Calculated properties

formula & symmetry & system & functional & remark & top zone-centre optical mode [1/cm] & experiment \\
\hline
rhombohedral Al₂CaB₂O₇ & R32, no. 155 & - & MACE-MPA-0 (machine-learned potential) & without LO-TO splitting & 1237 & - \\
monoclinic AuGeAs₂ & C2/m, no. 12 & pressure: 5 GPa & PET-OMAD-S (machine-learned potential) & without LO-TO splitting & 211 & - \\
cubic Ag₃Li & Pm3̄m, no. 221 & - & rVV10 & without LO-TO splitting & 275 & - \\
rhombohedral ordered SnGe₁.₅Si₀.₅N₄ & R3m, no. 160 & - & PET-OMat-S (machine-learned potential) & without LO-TO splitting & 843 & - \\
SC16 GaAs & Pa-3 & +2% uniaxial strain along [001] & SevenNet-l3i5 (machine-learned potential) & without LO-TO splitting & 211 & unstrained GaAs (F-43m): highest zone-centre phonon = 268.2 cm⁻¹ (far-infrared ellipsometry) \\
cubic AlAg & P2₁3, no. 198 & - & EAM (force field) & without LO-TO splitting & 263 & - \\
cubic Zn₂AgZr & F4̄3m, no. 216 & - & DFT-PBEsol & without LO-TO splitting & 201 & - \\
tetragonal Al₂CuAsS₂ & I4̄m2, no. 119 & in the unit cell of CuGa₂AsS₂ & DFT-r2SCAN & without LO-TO splitting & 454 & - \\
monoclinic BiSbSeTe₂ & P2/m, no. 10 & +1.5% strain along the [010] axis, no transverse cell relaxation & r²SCAN+D3(BJ) & without LO-TO splitting & 169 & - \\
tetragonal CrGe₂ & I4/mmm, no. 139 & - & DFT (LDA) & without LO-TO splitting & 283 & - \\
hexagonal NbHf₃C₂N₂ & P6̄m2, no. 187 & - & SevenNet-l3i5 (machine-learned potential) & without LO-TO splitting & 683 & - \\
tetragonal Al₆CuLa & P4/mmm, no. 123 & - & PET-OMAD-S (machine-learned potential) & without LO-TO splitting & 407 & - \\